Calculations on ordered Hg0.75Zn0.25Se0.5Te0.5 in #38 with r2SCAN yield a crystal density of 7.319 g/cc, a mean nearest-neighbour distance of 2.642 angstrom, a lattice parameter along the a axis of 4.406 angstrom, a b-axis lattice constant of 8.898 angstrom, a cell parameter along the c axis of 12.51 angstrom and a ⟨dNN⟩ (Hg site, 4-fold coordination) of 2.749 angstrom.
With rVV10, we obtain for ordered ZnSe0.75Te0.25 in #25 (sheared by +5.4% between the [100] and [001] axes) an E(ε) − E(0) of 3.184 meV per atom and a shearing stress (τ) of 0.773 GPa.
With HSE06, we obtain for Na2TeSOF4 in #8 a calculated Eg of 3.3 eV.
With PBEsol, we obtain for TiP-type zirconium monoarsenide a V/N of 20 A^3/atom. In the lab, it shows a volume of 20.16 Å³/atom (diffraction).
With GAM, we obtain for CdAu2GeTe4 in #82 a V/N of 35 A^3/atom.
With CHGNet 0.3.0+D3(BJ) (machine-learned potential), we obtain for ordered Mg0.5Cd0.5S in #156 (remark: without LO-TO splitting) a highest Γ-point phonon frequency of 276 1/cm.
With HSE06, we obtain for PtNi8La2Si in #71 a calculated Eg of 0.0 eV.
With PET-OMat-S (machine-learned potential), we obtain for SnInCu2Sb2 in #160 (remark: doubtful: it relaxed to a cell whose proportions differ from the given one's by over 8%) a softest optical mode frequency at q = 0 (negative if unstable) of 54.70 1/cm.
With r²SCAN+D3(BJ), we obtain for α-krypton(II) fluoride (remark: without LO-TO splitting) a highest Γ-point phonon frequency of 501 1/cm.
With PBEsol, we obtain for Zn3Ag5Al4 in Cm a bulk elastic modulus of 106 GPa.
Calculations on GaNiLu in #187 (in the LaNiGa lattice) with optPBE-vdW yield a magnetic moment per atom of 0.0 μ_B/atom.
With HSE06+BSE, we obtain for Sr2CdBr6 in P-31m (at 1.5 GPa) a n_BSE(589 nm) of 2.006.
Calculations on AlSc2N3 in #59 with LDA yield an E_f of -2.1 eV/atom.
With MACE-MPA-0 (machine-learned potential), we obtain for MoTi3Si2 in #42 (+1% [010] uniaxial strain) an E(ε) − E(0) of 1.013 meV per atom and a stress along the uniaxial loading direction (positive for tension) of 2.145 GPa.
With PET-OMat-S (machine-learned potential), we obtain for ordered MgSe0.5Te0.5 in #166 a softest optical mode frequency at q = 0 (negative if unstable) of 70.89 1/cm, a lattice thermal conductivity at 300 K, averaged over x, y and z of 2.189 W m⁻¹ K⁻¹, a basal-plane (⊥ c) lattice thermal conductivity at T = 300 K of 2.095 W m⁻¹ K⁻¹, a c-axis κ_lat at 300 K of 2.377 W m⁻¹ K⁻¹ and a κl,avg (300 K, no isotope scattering) of 2.211 W m⁻¹ K⁻¹.
Calculations on Ti3MoCo2 in P4/mmm with HSE06 yield a density of states within about 0.4 eV of the Fermi energy of 0.569 states/eV per atom.